Simulation summary

Q: What does r²SCAN give for Be substituting for Mg in MgCd3SSe3 (Cm) (1 in 4)?
A: The lattice constant a is 15.56 Å, the cell length b is 4.235 Å, the unit-cell parameter c is 7.295 Å, the average distance from the dopant site to its 4 nearest neighbors is 2.298 Å and the per-atom volume change ΔV/V0 is -2.451 %.

Task: estimate the r²SCAN result for Co (Fm-3m).
Answer: atomic volume 10.8 A^3/atom
In experiments on Co (Fm-3m), the volume is 11.17 Å³/atom (diffraction).

Task: estimate the EV93 result for K2CdSiTe4(100) (No. 121) (8.5 Å film).
Answer: calculated bandgap energy 1.93 eV

Task: estimate the PBEsol result for Fr8Pd4SbAs3 (No. 44).
Answer: DOS near EF (about ±0.4 eV) 0.598 states/eV per atom and excess enthalpy over a mechanical mixture of Amm2 Fr2PdAs and Amm2 Fr2PdSb -6.343 meV atom⁻¹